Computed values

compound  symmetry  system  theory  remark  top zone-centre optical mode [1/cm]  lab value
Bi2STeH2  P-3m1, no. 164  -  SevenNet-l3i5 (machine-learned potential)  without LO-TO splitting  750  -
RhRu3Y2B4C2  C222, no. 21  -  MACE-MPA-0 (machine-learned potential)  without LO-TO splitting  1207  -
CdK2SiS4  I-42m, no. 121  -  PET-MAD-S 1.6 (machine-learned potential)  without LO-TO splitting  518  -
zirconium dodecaboride  Fm-3m, no. 225  -  PET-OMat-S (machine-learned potential)  without LO-TO splitting  1109  highest zone-centre phonon 1090 cm⁻¹ (single crystal, polarised Raman scattering)
Ta-Co-Ni-Pt compound TaCoNiPt  F-43m, no. 216  -  PET-OMat-S (machine-learned potential)  without LO-TO splitting  203  -
AgNi7  R-3m  -  SevenNet-l3i5 (machine-learned potential)  without LO-TO splitting  302  -
Ba2FeH6  Fm-3m  -  PET-OMat-S (machine-learned potential)  without LO-TO splitting  1572  -
sodium magnesium hydride Na2MgH4  I4/mmm, no. 139  -  DFT-PBEsol  doubtful; without LO-TO splitting  1491  -
titanium niobium carbide TiNb3C4  Pmm2, no. 25  -  DFT-PBEsol  without LO-TO splitting  603  -
cesium silver palladium selenide CsAgPdSe2  Imm2, no. 44  -  DFT-PBEsol  without LO-TO splitting  239  -
Ag-Cu-Co-Sn compound AgCuCoSn  Pmmm, no. 47  +3% [010]/[100] shear strain  DFT-PBEsol  without LO-TO splitting  225  -
La-Pd-Zn compound LaPd2Zn2  I4/mmm, no. 139  -  DFT-PBEsol  without LO-TO splitting  191  -
Sc5PTe4  Immm, no. 71  -  PET-MAD-S 1.6 (machine-learned potential)  without LO-TO splitting  362  -
Ir2Cu2Al3  I4mm  -  PET-OMat-S (machine-learned potential)  without LO-TO splitting  360  -
La4AsS7  P-4m2, no. 115  -  SevenNet-0 (machine-learned potential)  without LO-TO splitting  252  -
VNb3Mo3Al  R3  -  MACE-MPA-0 (machine-learned potential)  without LO-TO splitting  301  -
Sc-Cr-Pt compound Sc2CrPt9  P4/mmm, no. 123  -  PET-OMat-S (machine-learned potential)  without LO-TO splitting  246  -
V4HfCN4  R3m, no. 160  -  MACE-MPA-0 (machine-learned potential)  without LO-TO splitting  547  -
hafnium vanadium cobalt germanide Hf3VCo2Ge3  Amm2, no. 38  -  SevenNet-0 (machine-learned potential)  without LO-TO splitting  267  -
rubidium copper fluoride RbCuF6  R-3m, no. 166  -  PET-MAD-S 1.6 (machine-learned potential)  without LO-TO splitting  671  -
Fe-Ir-Pd compound Fe4IrPd3  P4/mmm, no. 123  -  PET-OMat-S (machine-learned potential)  without LO-TO splitting  250  -
Bi2InSe4Cl  C2/m  -  DFT-PBEsol  without LO-TO splitting  184  -
Ca2WInO6  Fm-3m  -  DFT-PBEsol  without LO-TO splitting  882  -
CaZrO3  P4/mbm  -  rigid-ion Morse (force field)  without LO-TO splitting  927  -
Hg4CdMgSe2Te4  C2, no. 5  -  MACE-MPA-0+D3(BJ) (machine-learned potential)  doubtful: it relaxed to a cell whose proportions differ from the given one's by over 8%; without LO-TO splitting  255  -
platinum lead germanide Pt2PbGe2  P63/mmc, no. 194  -  DFT-PBEsol  without LO-TO splitting  197  -
MnGa2S2Se2  P1  -  PET-OMat-S (machine-learned potential)  without LO-TO splitting  318  -
Cr-Ir-Ni compound CrIr2Ni9  P4/mmm, no. 123  -  DFT-HSE06  doubtful; without LO-TO splitting  307  -
Fe-Pt-Co compound Fe7Pt2Co5  P4/mmm, no. 123  -  PET-OMat-S (machine-learned potential)  without LO-TO splitting  270  -
potassium silver chloride KAgCl3  R-3c, no. 167  -  PET-OMat-S (machine-learned potential)  without LO-TO splitting  241  -
Li2CdSiTe4  I-42m, no. 121  -  AM05  without LO-TO splitting  374  -
hafnium niobium chromium carbide HfNb2CrC4  C2/m, no. 12  -  DFT-PBEsol  without LO-TO splitting  724  -